| crystal | space group | method | mean atomic volume [Å3/atom] | measured |
|---|---|---|---|---|
| Pt2BiP3 | No. 4 | PET-OMat-S (machine-learned potential) | 18.3 | - |
| CoNi2Si6 | No. 71 | DFT (LDA) | 12.4 | - |
| Ta3Pb3Se4S2 | No. 150 | DFT (LDA) | 22.4 | - |
| PdNi2 | No. 15 | DFT-PBEsol | 11.9 | - |
| CsKAg4Cl4IBr | Pm | DFT-PBEsol | 30.2 | - |
| zinc-blende aluminum arsenide | No. 216 | DFT-PBEsol | 23.0 | volume 22.67 Å³/atom (diffraction) |
| rock-salt silver(I) chloride | - | PET-MAD-S 1.6+D3(BJ) (machine-learned potential) | 20.9 | volume 21.33 Å³/atom (diffraction) |
| Ta2NbRu3 | No. 123 | PET-OMat-S (machine-learned potential) | 16.2 | - |
| Sb2Te3 (antimony(III) telluride) | No. 62 | PBE+D3(BJ) | 31.6 | Sb2Te3 (R-3m): volume 31.24 Å³/atom (diffraction) |
| Si4GeC3 | No. 6 | DFT-PBE | 13.3 | - |
| La4N3HF2 | No. 6 | PET-MAD-S 1.6 (machine-learned potential) | 17.3 | - |
| O3-type sodium chromium disulfide | - | PET-OMat-S (machine-learned potential) | 18.1 | volume 17.77 Å³/atom (300 K, diffraction) |